{"formula": "Mg2La3Sn", "sg": "#65", "xc": "M06-SX", "calculated energy gap [eV]": 0.00}
{"formula": "YHf2Al4", "sg": "I4/mmm", "case": "+1.6% biaxial strain in the (001) plane, other dimensions held", "xc": "r²SCAN", "calculated energy gap [eV]": 0.00}
{"formula": "vanadyl molybdate (VMoO5)", "sg": "#85", "xc": "mBEEF", "remark": "doubtful", "atomic volume [Å3/atom]": 14.4, "experimental value": "volume = 13.30 Å³/atom (diffraction)"}
{"formula": "V15Ta", "sg": "#65", "xc": "GGA-PBEsol", "calculated energy gap [eV]": 0.00}
{"formula": "Ba2LaNbO6", "sg": "C2/m", "xc": "GGA-PBEsol", "⟨d⟩ from the La site to its 6 NNs [Å]": 2.370}
{"formula": "C8H8N2O2", "sg": "C2/c", "case": "at 3 GPa", "xc": "r²SCAN+D3(BJ)", "calculated minimum direct energy gap [eV]": 2.716}
{"formula": "Ca3HfTiO7", "sg": "#107", "xc": "evGW0@r²SCAN", "calculated energy gap [eV]": 4.02}
{"formula": "Y2Zn2Cd", "sg": "#127", "xc": "r²SCAN+rVV10", "remark": "doubtful", "DOS within ~0.2 eV of E_F [states/eV per atom]": 0.730}
{"formula": "Au3AgIn5", "sg": "#119", "xc": "LDA", "formation energy [eV atom⁻¹]": -0.15}
{"formula": "W2RuCo3", "sg": "#166", "xc": "GGA-PBEsol", "remark": "doubtful: two programs disagree under PBEsol", "k at 589 nm": 4.503, "k at 193 nm": 2.621}
{"formula": "Ag3SeO3F3", "sg": "R3", "xc": "GGA-PBEsol", "atomic volume [Å3/atom]": 14.0}
{"formula": "C14H14N4O6", "sg": "P-1", "case": "at 1 GPa", "xc": "MS0", "electron band mass [m0]": 3.98}
{"formula": "CaTiIrAl", "sg": "P4/nmm", "xc": "PET-OMat-S (machine-learned potential)", "remark": "without LO-TO splitting", "highest phonon wavenumber at q = 0 (without LO–TO splitting) [cm-1]": 340}
{"formula": "ZrSe2O6", "sg": "#164", "xc": "r²SCAN+D3(BJ)", "a [Å]": 5.560, "cell length c [Å]": 5.284, "theoretical density [g/cm3]": 4.051, "avg. NN distance r_NN [Å]": 1.733, "experimental value": "ZrSe2O6 (phase not stated): density = 4.3 g/cm³"}
{"formula": "SrAu4Bi4", "sg": "I4/m", "xc": "PET-OMat-S (machine-learned potential)", "shear modulus (VRH average) [GPa]": 6.05, "modulus of elasticity (Hill average) [GPa]": 17.18, "elastic modulus C11 [GPa]": 41.36, "elastic modulus C12 [GPa]": 27.53, "elastic modulus C13 [GPa]": 32.37, "elastic modulus C33 [GPa]": 73.16}
{"formula": "strontium arsenide (Sr3As2)", "sg": "#167", "xc": "r²SCAN", "atomic volume [Å3/atom]": 37.3}
{"formula": "V4GaS8", "sg": "#216", "case": "-0.75% equibiaxial strain in (001)", "xc": "LAK", "DOS within ~0.4 eV of E_F [states/eV per atom]": 0.649}
{"formula": "Pb2CdSnSe4", "sg": "P3m1", "xc": "r²SCAN", "atomic volume [Å3/atom]": 35.6}
{"formula": "CuY2PSe2", "sg": "#119", "xc": "r²SCAN", "electron band mass [m0]": 1.05}
{"formula": "AuGaClBr3", "sg": "#1", "xc": "r²SCAN", "bulk modulus K [GPa]": 5}
{"formula": "MgZn5SeTe5", "sg": "#156", "xc": "WC", "calculated minimum direct energy gap [eV]": 1.176}
{"formula": "trimanganese silicide (Mn3Si)", "sg": "#225", "xc": "GGA-PBEsol", "remark": "doubtful", "bulk modulus K [GPa]": 225}
{"formula": "B2AsN", "sg": "R3m", "xc": "GGA-PBEsol", "DOS within ~0.2 eV of E_F [states/eV per atom]": 0.069}
{"formula": "BaNiO2", "sg": "#63", "case": "+2.4% (100) biaxial strain, out-of-plane dimension fixed", "xc": "HSE", "calculated energy gap [eV]": 3.05}
{"formula": "Hf2SnGeO8", "sg": "I-4m2", "case": "+0.75% shear strain between [110] and [001]", "xc": "GGA-PBEsol", "remark": "doubtful", "harmonic mean of the directional hole effective masses [m0]": 1.602}
{"formula": "C2H6Br5SeTa", "sg": "Cmc21", "case": "at 4 GPa", "xc": "r²SCAN+D3(BJ)", "maximum first-shell C–neighbour separation r_max [Å]": 1.086, "(V − V_0)/V_0 [%]": -17.25}
{"formula": "Mn6ZnSnN2", "sg": "P4/mmm", "xc": "r²SCAN", "net magnetization [Bohr magnetons per atom]": 2.06}
{"formula": "MoNbAs3", "sg": "C2/m", "case": "-2.4% biaxial strain in the (100) plane, other dimensions held", "xc": "PET-OMAD-S (machine-learned potential)", "elastic strain energy [meV per atom]": 17.10, "average in-plane stress (tensile positive) [GPa]": -6.899}
{"formula": "LuZr4TiGe4", "sg": "#83", "xc": "GGA-PBEsol", "formation energy [eV atom⁻¹]": -0.83}
{"formula": "Ag2Cr2SnS6", "sg": "C2/m", "case": "C2/m order with 67% unlike pairs", "xc": "r²SCAN", "net magnetization [Bohr magnetons per atom]": 0.55}
{"formula": "SnHgS2", "sg": "#164", "xc": "PET-OMat-S (machine-learned potential)", "remark": "doubtful: it relaxed to a cell whose proportions differ from the given one's by over 8%", "bulk modulus K [GPa]": 14}
{"formula": "tetragonal calcium titanate perovskite", "xc": "vdW-DF-C09", "atomic volume [Å3/atom]": 11.1, "experimental value": "volume = 11.76 Å³/atom (298 K, diffraction)"}